EuH₂(001) surface in Pnma, #62, 10.4 Å thin film by HSE06 -> calculated band gap 1.38 eV [measured: bulk EuH2 (Pnma): band gap = 1.85 eV (optical absorption)]
Ge₃Si₂ in C2/c, #15, neutral interstitial Ge (Geᵢ), cell size N_atoms = 50 by r2SCAN -> largest shift of a host atom 0.131 Å
Sc₄AuZnGa₂ in R3̄m, #166, Cu atom occupying a Zn lattice site (CuZn), 1/4 substitution by r2SCAN -> density of states within about 0.4 eV of the Fermi level 0.624 states/eV per atom
NaSO₄(001) surface in P1̄, #2, 11.5 Å thin film by HISS -> calculated band gap 7.97 eV